Within r2SCAN+rVV10, AuVSe3 (space group Pm) is found to have a density of 6.67 g cm⁻³, an E_hull (compound itself excluded from the hull) of 60 meV/atom and an energy of cohesion of 3.86 eV atom⁻¹. GaGeF7 (space group P2_1/c, no. 14) was studied in r2SCAN+rVV10, where its density equals 4.52 g cm⁻³, its E_hull (compound itself excluded from the hull) equals 15 meV/atom and its energy of cohesion equals 4.20 eV atom⁻¹. Within r2SCAN, Sc2Ga3N5 (space group Pmn2_1, no. 31) is found to have a density of 5.34 g cm⁻³, an E_hull (compound itself excluded from the hull) of 60 meV/atom and an energy of cohesion of 5.26 eV atom⁻¹. InAl3O6 (space group C2/c) was studied in HSE06, where its E_form equals -2.7 eV atom⁻¹. Sr2Hf7O16 (space group R-3, no. 148) was studied in HSE06, where its E_form equals -3.6 eV atom⁻¹. ScMoSbO6 (space group P-1) was studied in r2SCAN, where its V/N equals 19 Å3/atom. Within r2SCAN+rVV10, tellurium dioxide (space group P4_2/mnm, no. 136) is found to have a net magnetic moment μ of 0.0 Bohr magnetons per atom. Within r2SCAN, Be2InSi2N5 (space group Pna2_1, no. 33) is found to have a density of 4.49 g cm⁻³, an E_hull (compound itself excluded from the hull) of 114 meV/atom and an energy of cohesion of 5.35 eV atom⁻¹. SrVO3 (space group P-3m1, no. 164) was studied in r2SCAN (remark: the magnetic order is undecided), where its net magnetic moment μ equals 0.2 Bohr magnetons per atom. The (11-20) surface plane of Fe2UO6 (space group P-31m, no. 162) was studied in r2SCAN, where its specific surface energy equals 0.9 J/m2. spinel LiCr2O4 was studied in r2SCAN+U, where its net magnetic moment μ equals 0.7 Bohr magnetons per atom. WMo4TcC6 (space group P-62m, no. 189) was studied in r2SCAN, where its E_form equals -0.1 eV atom⁻¹. Within r2SCAN, Mn2SnGe (space group Pmmn, no. 59) is found to have a net magnetic moment μ of 1.6 Bohr magnetons per atom. Within r2SCAN+U+rVV10, Bi2Co2O5 (space group Pca2_1, no. 29) is found to have a density of 7.54 g cm⁻³ and an E_hull (compound itself excluded from the hull) of 31 meV/atom. TiMn2SiC2 (space group P6_3/mmc, no. 194) was studied in r2SCAN, where its incompressibility equals 197 GPa. Within PBEsol+DMFT at 600 K with a fixed double counting, MnCo3 (space group Pm-3m, no. 221) (double counting: fixed, bands: pbesol, kelvin: 600) is found to have a percentage of magnetic-ion-derived states at the poorer edge of the DMFT gap Eg, reported as 0 if Eg is zero or set by a wide band of 0.00 %. The (10-11) surface of HoPtAu (space group P-62m) was studied in r2SCAN, where its specific surface energy equals 1.2 J/m2. Within r2SCAN+rVV10, Ir2SiO7 (space group P2, no. 3) is found to have a net magnetic moment μ of 0.0 Bohr magnetons per atom. YSn4Ta3O13 (space group P1, no. 1) was studied in r2SCAN, where its E_form equals -2.5 eV atom⁻¹. Sr3VO5 (space group P4/ncc) was studied in HSE06, where its theoretical smallest valence-to-conduction band separation at the same k-point equals 2.48 eV and its density equals 4.55 g cm⁻³. Within r2SCAN, CdTeS3 (space group P2_1/c, no. 14) is found to have a density of 4.18 g cm⁻³ and an energy of cohesion of 2.70 eV atom⁻¹. Within G0W0 from r2SCAN (with r2SCAN's spin-orbit coupling added), Ba2GeTe2Se2 (space group P2_1/m, no. 11) is found to have a theoretical minimum direct band gap (G0W0+SOC) of 1.96 eV and a smallest vertical gap minus band gap by single-shot GW including spin-orbit effects of 0.00 eV. Li6Mn2ON2S (space group R3m) was studied in derived from the RPA on the spins' coupling (on r2SCAN+U's orbitals), where its EFM − E_AFM for the lowest antiparallel configuration (RPA) equals 665 meV per magnetic atom. Within r2SCANh, orthorhombic lanthanum titanium trioxide is found to have a highest magnetic moment on any atom of 0.63 Bohr magnetons, a spontaneous magnetization of 0.00 T and a ferromagnetic stabilization energy relative to the lowest competing magnetic order of -11 meV per magnetic atom. In the lab, LaTiO3 (Pnma) shows an ordered moment of 0.46 μB (orthorhombic, for Ti). In the lab, LaTiO3 (phase not stated) shows a saturation moment per atom of 0.0014 μB (4.2 K, weak ferromagnet). VWSi2 (space group P2_1, no. 4) was studied in r2SCAN, where its net magnetic moment μ equals 0.0 Bohr magnetons per atom. Within HSE06+D3, Ti8OsCu2Te (space group Pmmm, no. 47) is found to have a V/N of 15 Å3/atom. BeAlON (space group P63mc) was studied in r2SCAN, where its density equals 3.55 g cm⁻³, its E_hull (compound itself excluded from the hull) equals 145 meV/atom and its energy of cohesion equals 5.91 eV atom⁻¹. Within r2SCAN, ErZrSbO5 (space group P2/c, no. 13) is found to have a V/N of 14 Å3/atom. The (121) surface of BaCeO3 (space group Pnma) was studied in r2SCAN, where its specific surface energy equals 0.9 J/m2. CuAu-ordered copper indium sulfide was studied in HSE06, where its theoretical smallest valence-to-conduction band separation at the same k-point equals 1.13 eV. Experimentally, CuInS2 (chalcopyrite, I-42d) has a band gap of 1.53 eV (single crystal, 300 K, spectroscopic ellipsometry). Within r2SCAN+rVV10, BeGaSiP3 (space group P3_1, no. 144) is found to have a net magnetic moment μ of 0.0 Bohr magnetons per atom. Mn2Co12P7 (space group P-6, no. 174) was studied in r2SCAN, where its highest magnetic moment on any atom equals 3.91 Bohr magnetons, its spontaneous magnetization equals 0.64 T, its Fermi-level spin polarization magnitude equals 31 % and its ferromagnetic stabilization energy relative to the lowest competing magnetic order equals 72 meV per magnetic atom.